DFT results

## iron diboride (Pmmn)
SG4 results
density of states within about 0.2 eV of the Fermi level: 0.297 states/eV per atom

## NpCuNO (P4/nmm)
rMS-RPBEl results
density of states within about 0.2 eV of the Fermi level: 1.486 states/eV per atom
spin polarisation near the Fermi level: 99.98 %
largest spin moment on one atom: 3.217 μB

## Ir2SnPb7 (Cm), under biaxial strain of +0.5% in the (001) plane
PBEsol results
density of states within about 0.2 eV of the Fermi level: 0.441 states/eV per atom
energy relative to the unstrained cell: 0.592 meV/atom
mean in-plane stress, positive in tension: 0.696 GPa

## Np3Tl (Pm-3m)
WC results
density of states within about 0.2 eV of the Fermi level: 3.372 states/eV per atom
mean Fermi velocity: 1.324 10⁵ m/s
spin polarisation near the Fermi level: 54.78 %
largest spin moment on one atom: 3.598 μB

## Sc5Cu4Al (P4/mmm), +1.5% uniaxial strain along [100]
PBEsol results
density of states within about 0.2 eV of the Fermi level: 0.709 states/eV per atom
energy relative to the unstrained cell: 0.914 meV/atom
uniaxial stress, positive in tension: 1.131 GPa

## Cs2RuCl5Br (I4mm), -0.75% uniaxial strain along [100]
AM05 results
density of states within about 0.2 eV of the Fermi level: 0.765 states/eV per atom
spin polarisation near the Fermi level: -99.98 %
largest spin moment on one atom: 1.410 μB

## ZrTi5C4 (P3m1)
PBEsol results
density of states within about 0.2 eV of the Fermi level: 0.305 states/eV per atom

## Ca6In2O (Fm-3m)
HISS results
density of states within about 0.2 eV of the Fermi level: 0.866 states/eV per atom

## Ti2Nb2B3 (R-3m), keeping the Ti2Nb2C3 lattice
OFR2 results
density of states within about 0.2 eV of the Fermi level: 0.710 states/eV per atom

## InAuAs2 (C2/m), -0.8% biaxial strain in the (001) plane
WC results
density of states within about 0.2 eV of the Fermi level: 0.248 states/eV per atom
mean Fermi velocity: 8.851 10⁵ m/s

## Mn2Fe3Co2 (Cm), shear strain of +5.4% between the [010] and [001] directions
N12 results
density of states within about 0.2 eV of the Fermi level: 1.555 states/eV per atom
spin polarisation near the Fermi level: 9.32 %
largest spin moment on one atom: 2.145 μB

## ScSe3 (Cmcm), +2.4% strain applied along the [010] axis
r²SCAN+D3(BJ) results
density of states within about 0.2 eV of the Fermi level: 0.154 states/eV per atom
energy relative to the unstrained cell: 2.037 meV/atom
uniaxial stress, positive in tension: 1.357 GPa

## CrFe2Co (I-4m2)
PBEsol results
remark: doubtful
density of states within about 0.2 eV of the Fermi level: 1.272 states/eV per atom
mean Fermi velocity: 2.569 10⁵ m/s
spin polarisation near the Fermi level: 2.27 %
largest spin moment on one atom: 0.983 μB

## orthorhombic palladium monosilicide, +2.25% strain applied along the [010] axis
r2SCAN results
density of states within about 0.2 eV of the Fermi level: 0.219 states/eV per atom
energy relative to the unstrained cell: 2.544 meV/atom
uniaxial stress, positive in tension: 2.497 GPa

## Rh2Al3 (Fddd)
AM05 results
density of states within about 0.2 eV of the Fermi level: 0.266 states/eV per atom

## CsCl-type RhGa
optB88-vdW results
density of states within about 0.2 eV of the Fermi level: 0.450 states/eV per atom
mean Fermi velocity: 4.408 10⁵ m/s
elastic constant C11: 210.4 GPa
elastic constant C12: 139.8 GPa

## FeAu (R-3m)
GAM results
density of states within about 0.2 eV of the Fermi level: 0.899 states/eV per atom
spin polarisation near the Fermi level: -68.48 %
largest spin moment on one atom: 3.114 μB
energy relative to the P4/mmm structure: 43.82 meV/atom
measured: FeAu (P4/mmm): ordered moment = 2.5 μB (film, for Fe)

## Nb3Al2 (P4/mbm), external pressure of 5 GPa
r²SCAN-L results
density of states within about 0.2 eV of the Fermi level: 0.392 states/eV per atom

## Fe4NiGa2 (R-3m)
LDA results
density of states within about 0.2 eV of the Fermi level: 0.459 states/eV per atom
spin polarisation near the Fermi level: 16.65 %
largest spin moment on one atom: 2.135 μB

## Sc5FeAg4 (P4/mmm)
r2SCAN results
density of states within about 0.2 eV of the Fermi level: 0.714 states/eV per atom
shear modulus (Hill average): 38.26 GPa
Young's modulus (Hill average): 101.2 GPa
elastic constant C11: 147.6 GPa
elastic constant C12: 56.70 GPa
elastic constant C13: 79.78 GPa

## TaW2Ga (Ama2), on the lattice of TaW2Sn
SCAN results
density of states within about 0.2 eV of the Fermi level: 0.391 states/eV per atom

## α-molybdenum diboride, under biaxial strain of -3% in the (11-20) plane
optB88-vdW results
density of states within about 0.2 eV of the Fermi level: 0.480 states/eV per atom
mean Fermi velocity: 6.598 10⁵ m/s
energy relative to the unstrained cell: 32.50 meV/atom
mean in-plane stress, positive in tension: -20.19 GPa

## CsTaCl3 (P63/mmc)
PBEsol results
remark: doubtful: the k-mesh, or the interpolation on it, may be too coarse
density of states within about 0.2 eV of the Fermi level: 0.343 states/eV per atom

## Y2AuPd3 (P4mm), +1.5% strain applied along the [100] axis
BEEF-vdW results
remark: doubtful
density of states within about 0.2 eV of the Fermi level: 0.425 states/eV per atom

## Ti5Co4Pt (P4/mmm)
v2-sregTM results
density of states within about 0.2 eV of the Fermi level: 0.784 states/eV per atom
spin polarisation near the Fermi level: 54.01 %
largest spin moment on one atom: 0.960 μB

## CuGeNS (R3m)
r2SCAN results
density of states within about 0.2 eV of the Fermi level: 0.123 states/eV per atom

## tantalum metal (Cccm)
LAK results
density of states within about 0.2 eV of the Fermi level: 0.738 states/eV per atom

## LaPdCuLi (R3m), shear strain of +1.2% between the [11-20] and [1-100] directions
PBEsol results
density of states within about 0.2 eV of the Fermi level: 0.500 states/eV per atom
mean Fermi velocity: 4.294 10⁵ m/s
energy relative to the unstrained cell: 0.241 meV/atom
shear stress: 0.327 GPa

## Zr5Se4 (I4/m), +2% strain applied along the [110] axis
PBEsol results
density of states within about 0.2 eV of the Fermi level: 0.629 states/eV per atom
energy relative to the unstrained cell: 2.235 meV/atom
uniaxial stress, positive in tension: 1.691 GPa

## platinum ditelluride (P-3m1)
revTPSS results
density of states within about 0.2 eV of the Fermi level: 0.424 states/eV per atom
mean Fermi velocity: 5.302 10⁵ m/s

## Mn3IrCu2Al3 (P-62m), external pressure of 12 GPa
PBEsol+SOC results
density of states within about 0.2 eV of the Fermi level: 0.499 states/eV per atom
largest spin moment on one atom: 3.004 μB
largest orbital moment on one atom, in size: 0.031 μB

## MgPt2Al (P4/mmm), +1% strain along [001], no Poisson relaxation
LDA results
density of states within about 0.2 eV of the Fermi level: 0.294 states/eV per atom
mean Fermi velocity: 7.188 10⁵ m/s
energy relative to the unstrained cell: 0.949 meV/atom
uniaxial stress, positive in tension: 2.247 GPa